Simulation summary

Crystal, Space group, Method, Result, measured
Eu3Fe5O12, Ia-3d, revPBE+D3, elastic modulus C33 206 GPa; elastic modulus C44 55.5 GPa; elastic modulus C66 55.5 GPa, C44 = 76.2 GPa (ultrasonic velocities)
Yb2CdS4 thiospinel, -, revTPSS, net magnetization 0.23 μB per atom, -